CuBS2 (I-42d), (110) surface by DFT-r2SCAN -> VBM depth below vacuum 5.5 eV
tetragonal Ir$_{4}$BaGe$_{4}$ (I4/m, No. 87) by DFT-r2SCAN -> enthalpy of formation -0.4 eV atom⁻¹
trigonal PdBi$_{2}$GeSb$_{2}$O$_{12}$ (P312, No. 149) by r2SCAN+rVV10 -> net magnetization 0.0 μB per atom
rhombohedral MgSb$_{2}$I$_{2}$ (R-3m, No. 166) by HSE06 with spin-orbit coupling where it matters, at 300 K -> conduction-band DOS effective mass from HSE06 2.46 mₑ
MnPo (F-43m), temperature: 300 by r2SCAN+rVV10 -> τ$_{4ph}$⁻¹/τ$_{tot}$⁻¹ for heat-carrying modes (r2SCAN-BTE, T = 300 K) 51.9 %, phonon MFP at 50% of cumulative κ$_{L}$ at 300 K from the Boltzmann transport equation with r2SCAN 200.6 nm
monoclinic GaGeO$_{2}$N (C2/m, No. 12), temperature: 300, bands: hse06, carriers: electrons, doping: 19 by derived from HSE06 and from r2SCAN's bands fitted to HSE06's (with spin-orbit coupling) -> theoretical band-gap energy (incl. SOC) 3.72 eV
3C-AlN by RPA on RPBE's orbitals, for r2SCAN's lowest face -> surface formation energy calculated within the random-phase approximation (RPA) 2.52 J/m2
RbInAs4 (C2) by r2SCAN+rVV10 -> B$_{0}$ 22 GPa
monoclinic TiCuGd$_{2}$O$_{6}$ (P2$_{1}$/m, No. 11) by r2SCAN+U -> crystal density 7.42 g cm⁻³, decomposition energy (negative if stable) 26 meV/atom
Sc2HfTaOs4 (P4/mmm) by DFT-r2SCAN -> modulus of elasticity in shear 121 GPa, Young's modulus E 309 GPa
trigonal Hg$_{2}$Te (P-3m1, No. 164) by G₀W₀@r2SCAN -> G0W0 electron lifetime at 2 eV 6.4 fs, electron λ$_{inel}$ (2 eV, G₀W₀) 6.3 nm, electron λ$_{inel}$ (5 eV, G₀W₀) 3.2 nm, G0W0 quasiparticle lifetime of holes 2 eV below the Fermi level 3.2 fs, G0W0 hole inelastic mean free path at 2 eV 2.6 nm
monoclinic MoTiLaCaO$_{6}$ (P2$_{1}$, No. 4) by r2SCAN+U -> modulus of elasticity in shear 82 GPa, Young's modulus E 213 GPa
Ba2Pb2ZrO6 (R-3) by DFT-HSE06 -> theoretical E$_{g}$ (direct) 3.56 eV, theoretical band-gap energy (incl. SOC) 3.09 eV
trigonal In$_{4}$Li$_{2}$Se$_{4}$S (P-3m1, No. 164) by an independent-particle absorption spectrum (r2SCAN, shifted to HSE06's gap) -> theoretical energy of the absorption threshold above the fundamental gap 0.34 eV, optical anisotropy Δn (589 nm) 0.214, refractive index at a wavelength of 589 nm 2.88
triclinic Sn$_{17}$Ge$_{2}$ (P1, No. 1) by DFT-r2SCAN -> net magnetization 0.0 μB per atom
Si7P9H3 (P3) by r2SCAN, of the electrons alone, at long wavelengths -> Δn 0.471, refractive index n 2.606
Mg2Si (Fm-3m), temperature: 300 by Boltzmann equation in r2SCAN -> average κ$_{L}$ (r2SCAN, 300 K) 12.44 W/(m K), r2SCAN BTE phonon thermal conductivity κ$_{ph}$ in the direction of poorest heat conduction at 300 K 12.44 W/(m K), highest-to-lowest directional ratio of lattice thermal conductivity κ$_{l}$ at 300 K obtained by solving the BTE with r2SCAN force constants 1.00, average phonon broadening relative to mode frequency at 300 K from the BTE with the r2SCAN functional 1.40 %, fraction of the phonon thermal conductivity carried by interband tunneling at 300 K (r2SCAN BTE) 1.00 % [experiment: thermal conductivity = 8 W/(m K) (300 K, lattice part, approximate)]
rhombohedral MoO$_{3}$(10-11) slab (R3, No. 146) by DFT-r2SCAN -> surface energy per unit area 0.4 J/m2
monoclinic Gd$_{2}$O$_{3}$ (C2/m, No. 12) by DFT-r2SCAN (remark: without LO-TO splitting) -> highest phonon wavenumber at q = 0 (without LO–TO splitting) 605 cm⁻¹ [experiment: Gd2O3 (Ia-3): highest zone-centre phonon = 569 cm⁻¹ (powder, Raman)]
tetragonal Nb$_{2}$Zr$_{2}$Ba$_{3}$KO$_{12}$ (P-4m2, No. 115) by DFT-r2SCAN -> modulus of elasticity in shear 101 GPa, Young's modulus E 255 GPa
rhombohedral NOAsF$_{6}$ (R3, No. 146) by r2SCAN+rVV10 -> modulus of elasticity in shear 6 GPa, Young's modulus E 15 GPa
RbLiScIn3Te6 (R3m), spin-orbit: if heavy by the Boltzmann equation for a metal (on r2SCAN's electron-phonon coupling, with PBEsol's spin-orbit correction) -> phonon-limited electrical resistivity at 300 K (r2SCAN, including any spin-orbit correction) 72.22 μΩ cm, ρ$_{ph}$(300 K) along the best-conducting direction (r2SCAN, SOC-corrected where applicable) 48.67 μΩ cm, ratio of worst-direction to best-direction resistivity in r2SCAN, after any SOC correction 45.57, r2SCAN electron mean free path at 300 K, including any spin-orbit correction 9.7 nm, r2SCAN Drude scattering time τ of electrons at 300 K, including any SOC correction 10.2 fs, r2SCAN resistivity of a square wire of width 8 nm at 300 K, including any spin-orbit correction 73.1 μΩ cm
monoclinic Ti$_{2}$CdCaO$_{6}$ (P2$_{1}$/m, No. 11) by r2SCANh -> enthalpy of formation -3.0 eV atom⁻¹
CoNiGa2 (Fm-3m) by r2SCAN+rVV10, from the optical spectrum -> ω$_{p}$,intra 6.49 eV